First-principles data

Calculations on Mo₂WSe₄Te₂ [P6̄m2] with r2SCAN+D3(BJ) yield a length of lattice vector a of 3.377 Å, a c of 20.67 Å, a crystal density of 7.704 g cm⁻³ and a nearest-neighbor distance averaged over all atoms of 2.595 Å.

With MACE-MPA-0 (machine-learned potential), we obtain for AuCo2Sn2 [Pmma] a K0 of 124 GPa.

With mBJ, we obtain for PbZrF₆ (lead hexafluorozirconate) [Cmme] a calculated Eg (direct) of 6.258 eV.

With HSE06, we obtain for LiF₅ [I4₁/amd] a calculated Eg (direct) of 1.900 eV.

With PBEsol, we obtain for CuLi₇ [Cmmm] (lattice fixed to that of Ag₇Cu) an elastic Debye temperature θD of 293.0 K.

With SevenNet-0 (machine-learned potential), we obtain for OsPbF₆ [R3̄m] a mean atomic volume of 14.5 Å^3/atom.

With GW (G₀W₀@r2SCAN), we obtain for SbAlCl₆ [C2/m] ((010) in-plane biaxial strain of +1%, no out-of-plane cell relaxation) a calculated E_gap of 6.15 eV.

In experiments on N2 (Pa-3), the optical gap is 8.5 eV (film, 6 K, VUV absorption). Calculations on N [P63/mmc] with r2SCAN50 yield a calculated Eg (direct) of 13.31 eV.

With r2SCAN+D3(BJ), we obtain for C₂H₆Hg₂O₆S₂ [C2/c] (at p = 3 GPa) a lowest zone-centre optic mode frequency (negative when imaginary) of 29.53 cm^-1.

Calculations on AlInS₃ [P6₃/mmc] with PBEsol yield a length of lattice vector a of 3.937 Å, a c of 15.21 Å, a crystal density of 3.872 g cm⁻³, a nearest-neighbor distance averaged over all atoms of 2.415 Å, a minimum first-shell coordination distance d_min of S of 2.273 Å and a maximum first-shell bond length around sulfur of 2.649 Å.

Calculations on SnRhTe [P2₁/c] with r2SCAN+rVV10 yield a median energy of optical transitions of 2.274 eV.

With r²SCAN, we obtain for AlGa₇N₄P₄ [P3m1] (strained +3.38% in shear between [0001] and [112̄0]) a calculated E_gap of 0.00 eV.

Calculations on GaNbO₄ (gallium niobate) [Pnc2] with PBEsol yield a vt (polycrystal) of 3.425 km s⁻¹ and an elastic Debye temperature θD of 520.7 K.

With r²SCAN, we obtain for ZrTaC₂ [C2/m] a crystal density of 10.23 g cm⁻³, a nearest-neighbor distance averaged over all atoms of 2.248 Å, a length of lattice vector a of 10.74 Å, a unit-cell parameter b of 3.239 Å, a c of 9.158 Å and a β angle of the conventional unit cell of 115.1 deg.

Calculations on perovskite KZnF3 [Pm-3m] (+2.4% biaxial strain in the (110) plane) with r²SCAN yield a me* of 0.46 mₑ.

Experimentally, Ge3Bi2Te6 (R-3m) has a formation enthalpy of -234 kJ/mol. Calculations on Ge₃Bi₂Te₆ [R3̄m] with vdW-DF3-opt2 (remark: doubtful: it includes the strain energy of another functional's geometry) yield a heat of formation of -0.15 eV/atom.

With PBEsol, we obtain for TiCoP [F-43m] a mean atomic volume of 13.0 Å^3/atom.

With r²SCAN, we obtain for Ni₃Co₅ [Cmmm] (+0.75% uniaxial strain parallel to [100]) a maximum first-shell bond length around nickel of 2.495 Å and a mean transverse strain ε_trans of -0.333 %.

With r²SCAN, we obtain for AlRe₈Ti₃ [P3m1] (biaxially strained by -3% in the (0001) plane) a length of lattice vector a of 4.993 Å, a c of 8.629 Å, a crystal density of 14.80 g cm⁻³, a nearest-neighbor distance averaged over all atoms of 2.622 Å, a minimum first-shell coordination distance d_min of Al of 2.930 Å and a maximum first-shell bond length around aluminum of 3.138 Å.

Calculations on SnV2S6 [C2/m] (no spin) with rev-vdW-DF2 yield a mean atomic volume of 19.2 Å^3/atom.

Calculations on IrCsF₆ [R3̄m] (+0.75% uniaxial strain parallel to [0001]) with MN15-L yield a total magnetic moment per atom of 0.25 μB/atom.

Calculations on W3InO9 [P6mm] with r²SCAN yield a mean density of states in a window of roughly ±0.4 eV centred on EF of 0.164 states/eV per atom.

Calculations on AgPbSeF [P4/nmm] (+1% biaxial strain in the (001) plane) with r2SCAN+rVV10 yield a hole effective mass mh* harmonically averaged over directions of 0.610 mₑ.

With PBEsol, we obtain for NiCaF₅ [Immm] (remark: doubtful: it relaxed to a cell whose proportions differ from the given one's by over 8%) a total magnetic moment per atom of 0.00 μB/atom.